Calculated properties

| crystal | space group | theory | result | lab value |
|---|---|---|---|---|
| Rb2PdAs2 | Cmcm | r2SCAN, of the electrons alone, at long wavelengths | n<sub>max</sub> − n<sub>min</sub> 0.619; real part of the refractive index 2.625 | - |
| MgTiH<sub>4</sub> | R-3m | r²SCAN | cohesive energy 3.00 eV per atom | - |
| LuMg4O4N | I4/mmm | a calculation of effective masses (r2SCAN on HSE06's structure, without spin-orbit coupling) | avg. m<sub>h</sub>* 0.29 m₀; DOS effective mass of electrons m<sub>de</sub> 0.65 m₀; lightest principal electron mass 0.14 m₀; energy separation to the next conduction band at the CBM 1.77 eV; valence-band DOS effective mass 1.42 m₀; hole effective mass in the lightest direction 0.19 m₀ | - |
| Bi<sub>2</sub>InSe<sub>4</sub>Cl | R3m | HSE | calculated E<sub>g</sub> (direct) 1.50 eV | - |
| LiPtAl<sub>2</sub> | Fm-3m | r²SCAN | minimum principal-axis plasma energy ħω_p,min 7.14 eV; solar absorptance α<sub>s</sub> (flat surface) 30 %; plasmonic FOM (−Re ε/Im ε) at 633 nm 3.57; reflectivity R(λ = 633 nm) 82 %; T<sub>vis</sub> (daylight, 10 nm thick film) 85 % | - |
| KF<sub>3</sub> | Pnnm | r²SCAN | magnetization M 0.00 μB per atom | - |
| KC<sub>2</sub>N<sub>3</sub> | Cmcm | HSE06+D3 | mean atomic volume 12.9 Å³/atom | KC2N3 (P21/c): volume = 15.18 Å³/atom (diffraction) |
| K<sub>4</sub>HgP<sub>2</sub> | R-3m | r2SCAN+rVV10 | crystal density 2.84 g cm⁻³; formation energy with respect to competing phases -51 meV/atom; cohesive energy 2.13 eV per atom | - |
| Li<sub>5</sub>Nb<sub>5</sub>W<sub>3</sub>O<sub>24</sub> | R3 | r2SCAN, for one domain at 0 K | absolute c-axis piezoelectric strain coefficient d<sub>33</sub> 9.3 pC/N | - |
| LuGaSeS | R3m | r²SCAN | E<sub>form</sub> -1.39 eV per atom | - |
| Y<sub>2</sub>TiSb<sub>3</sub> | R-3m | phonons alone in PBEsol, at 300 K | electron mean free path at 300 K 6.4 nm | - |
| CsBiBr<sub>4</sub> | P4/nbm | r2SCAN+rVV10 | minimum optical vibrational frequency -38 cm-1; maximum vibrational wavenumber 152 cm-1 | - |